compound & symmetry & system & experiment & theory & remark & result \\
\hline
3C-carborundum & - & - & band gap = 2.4 eV (3C, 300 K) & DFT-PBE & - & computed bandgap energy 1.4 eV \\
bismuth(III) phosphate & Cmcm & at 12 GPa & - & DFT-PBEsol & - & maximum first-shell bond length around phosphorus 1.538 Å; (V − V$_0$)/V$_0$ -9.525 % \\
YFe$_2$B$_2$ & I4/mmm & -4.5% biaxial strain in the (100) plane & - & DFT (LDA) & - & density of states within about 0.2 eV of the Fermi energy 0.741 states/eV per atom; degree of spin polarisation around E$_F$ -42.57 %; maximum spin magnetic moment on a single atom 0.768 μB \\
SiGeN$_2$O & Cc & -2% uniaxial strain along [100] & - & PET-MAD-S 1.6+D3(BJ) (machine-learned potential) & - & strain-induced change in total energy 3.253 meV per atom; uniaxial stress (+ tensile, − compressive) -4.091 GPa \\
CuBiO2 & Immm & -2.25% biaxial strain in the (010) plane & - & DFT-r2SCAN & - & cell volume per atom 16 Å3/atom \\
Sc2In3Ga3O12 & R3 & - & - & RPBE & - & CBM effective mass 0.29 m₀ \\
tetragonal zirconium oxide & - & - & - & DFT-PBEsol & - & elastic stiffness constant C$_{12}$ 223.9 GPa; elastic stiffness constant C$_{13}$ 64.79 GPa; elastic stiffness constant C$_{44}$ 31.73 GPa \\
ordered Cs$_{0.75}$Rb$_{0.25}$Cl & Cmmm & Cmmm order with 42% unlike pairs & - & DFT-PBE & - & energy per atom referenced to the Cmmm-ordered phase with 33% unlike pairs 0.639 meV per atom \\
PbCdSeTe & R3m & - & - & DFT-r2SCAN & doubtful: it includes the strain energy of another functional's geometry & formation energy -0.5 eV per atom \\
hcp Pd & P63/mmc & -2% biaxial strain in the (10-10) plane & unstrained Pd (Fm-3m): volume = 14.71 Å³/atom (diffraction) & rev-vdW-DF2 & - & cell volume per atom 15 Å3/atom \\
Cs$_4$RhCuC$_4$ & P$\bar{3}$m1 & +3% biaxial strain in the (11-20) plane & - & vdW-DF & - & computed bandgap energy 0.9 eV \\
Cd7HgSe8 & P3m1 & - & - & DFT-PBEsol & - & formation energy -0.5 eV per atom \\
KLaHfSnO6 & P4mm & +1.2% biaxial strain in the (001) plane & - & MACE-MPA-0 (machine-learned potential) & - & strain-induced change in total energy 3.682 meV per atom; average of the two in-plane principal stresses (tension taken as positive) 3.479 GPa \\
ordered Cd$_{0.5}$Zn$_{0.5}$Se & R3m & +3% biaxial strain in the (0001) plane & - & SevenNet-l3i5 (machine-learned potential) & without LO-TO splitting & highest phonon wavenumber at q = 0 (without LO–TO splitting) 193 cm⁻¹ \\
CaCdAsI & Pmm2 & on the lattice of CaZnAsI & - & DFT-PBEsol & - & mean distance to the closest neighbouring atom 2.683 Å; ⟨d$_{NN}$⟩ (Cd site, 2-fold coordination) 2.485 Å \\
Ba$_3$ZrTi$_2$O$_9$ & P4/mmm & +3% shear strain between [110] and [001] & - & DFT-HSE06 & - & computed lowest direct band-gap energy E$_{dir}$ 3.274 eV \\
Au2CuIn & P3m1 & - & - & DFT (LDA) & - & density of states within about 0.2 eV of the Fermi energy 0.277 states/eV per atom; average electron speed at the Fermi level 8.710 10⁵ m/s \\
Al2InN3 & Cmc21 & +1.5% biaxial strain in the (001) plane & - & MACE-MPA-0 (machine-learned potential) & - & strain-induced change in total energy 6.587 meV per atom; average of the two in-plane principal stresses (tension taken as positive) 5.590 GPa \\
TaWMo2 & P2/m & +2% biaxial strain in the (001) plane & - & revPBE & doubtful & strain-induced change in total energy 16.70 meV per atom \\
cubic perovskite cesium lead trifluoride & - & - & volume = 22.12 Å³/atom (diffraction) & DFT (LDA) & - & cell volume per atom 21 Å3/atom \\
Hf2SiN4 & Cc & on the lattice of Ge2SiN4 & - & DFT-PBE & - & computed bandgap energy 0.6 eV \\
ordered LiSrP$_{0.5}$As$_{0.5}$ & Pmm2 & - & - & DFT-PBE & - & directionally averaged hole effective mass (harmonic mean) 0.547 m₀; Voigt–Reuss–Hill shear modulus 28.03 GPa; Young's modulus (Voigt–Reuss–Hill average) 68.27 GPa; Poisson's ratio (Voigt–Reuss–Hill average) 0.218; v$_L$ (polycrystal) 4.734 km s⁻¹ \\
ordered TlGaS$_{0.5}$Se$_{1.5}$ & - & nanosheet & - & PBE+D3(BJ) & doubtful & electron affinity χ 5.3 eV \\
MgIn2GeO6 & P-6m2 & - & - & HSE06@PBE & - & computed bandgap energy 1.5 eV \\